## chalcopyrite BeGeAs₂
PET-OMat-S (machine-learned potential) results
volume per atom: 20.3 Å3/atom

## chalcopyrite CuGaSe2 in I-42d
PBEsol results
volume per atom: 21.5 Å3/atom
experimental value: volume 21.76 Å³/atom (293 K, diffraction)

## CuI in P3m1
PET-OMAD-S+D3(BJ) (machine-learned potential) results
volume per atom: 23.5 Å3/atom
experimental value: CuI (F-43m): volume 29.08 Å³/atom (diffraction)

## Hg₂Zn₃Te₂SSe₂ in Cm
PET-OMat-S (machine-learned potential) results
volume per atom: 28.0 Å3/atom

## WMo2 in Fmmm
PET-MAD-S 1.6 (machine-learned potential) results
volume per atom: 15.9 Å3/atom

## NaLiSi4N6 in Cm
PET-OMat-S (machine-learned potential) results
volume per atom: 10.4 Å3/atom

## Cd3SSe2 in Cmc21
Stillinger-Weber (force field) results
volume per atom: 26.7 Å3/atom

## KYS₂ in R3̄m
PBE results
volume per atom: 26.2 Å3/atom
experimental value: volume 25.54 Å³/atom (293 K, diffraction)

## rocksalt ZrN
PET-OMat-S (machine-learned potential) results
volume per atom: 12.1 Å3/atom
experimental value: volume 11.99 Å³/atom (diffraction)

## SnGeSi₂O₈ in C2
PBEsol results
volume per atom: 15.3 Å3/atom

## wurtzite CdS in P63mc
r2SCAN results
volume per atom: 25.4 Å3/atom
experimental value: volume 25.12 Å³/atom (diffraction)

## ZrOs in Pm-3m
PBE results
volume per atom: 17.7 Å3/atom
experimental value: volume 17.37 Å³/atom (diffraction)

## Y₂Ge₂O₇ in C2/m
PBEsol results
volume per atom: 14.0 Å3/atom
experimental value: Y2Ge2O7 (P43212): volume 13.01 Å³/atom (295 K, diffraction)

## InGaAlSb3 in P3m1
PBE+D3(BJ) results
volume per atom: 31.2 Å3/atom

## CoNi₂Si₄Ge₂ in Imm2
MACE-MPA-0 (machine-learned potential) results
volume per atom: 14.1 Å3/atom

## CdPb in P6̄m2
PET-OMat-S (machine-learned potential) results
volume per atom: 28.3 Å3/atom

## ordered Ga₀.₇₅Al₀.₂₅P in I4̄2m
PBEsol results
volume per atom: 20.2 Å3/atom

## SnGe2O6 in C2
MACE-MPA-0 (machine-learned potential) results
volume per atom: 15.7 Å3/atom

## ordered Hf₀.₇₅Zr₀.₂₅Se₂ in P3̄m1
PET-OMat-S+D3(BJ) (machine-learned potential) results
volume per atom: 24.3 Å3/atom

## Hf₂TiNiSi₄ in Pm
r2SCAN results
volume per atom: 15.6 Å3/atom

## Si₄Ge₃C in P4̄3m
PET-OMAD-S (machine-learned potential) results
volume per atom: 17.9 Å3/atom

## ordered GaSe₀.₂₅S₀.₇₅ in Cm
PBE+D3(BJ) results
volume per atom: 22.5 Å3/atom

## Cd4SeS3 in P-43m
Stillinger-Weber (force field) results
volume per atom: 25.5 Å3/atom

## LuF₃ in P3̄c1
PBE results
volume per atom: 11.4 Å3/atom

## AlGa5As6 in P31m
PBEsol results
volume per atom: 23.0 Å3/atom

## Ta₂NbMoC₃ in Pm
r2SCAN results
volume per atom: 12.1 Å3/atom

## In2TeS in Cm
r2SCAN+D4 results
volume per atom: 31.3 Å3/atom

## Cs₂HfS₃ in P2₁/m
PET-OMAD-S+D3(BJ) (machine-learned potential) results
volume per atom: 27.0 Å3/atom

## Ti₂SiO₆ in C2
SevenNet-0 (machine-learned potential) results
volume per atom: 18.1 Å3/atom

## G-phase MnAl₁₂
PBEsol results
volume per atom: 15.7 Å3/atom

## BiScSe2Te in R3m
MACE-MPA-0+D3(BJ) (machine-learned potential) results
volume per atom: 27.1 Å3/atom

## Ba3GaN3 in P63/m
PET-MAD-S 1.6 (machine-learned potential) results
volume per atom: 22.7 Å3/atom